First-principles data

Sb3S2 (R-3m) | PET-OMAD-S (machine-learned potential) | volume: 25 Å³/atom
C49 TiSi2 (Cmcm) | PET-OMat-S (machine-learned potential) | volume: 14 Å³/atom; vs observed: TiSi2 (Fddd): volume 14.14 Å³/atom (diffraction)
Hf2WSi6 (C222) | SevenNet-0 (machine-learned potential) | volume: 15 Å³/atom
LiScAuGa (F-43m) | DFT-PBEsol | volume: 16 Å³/atom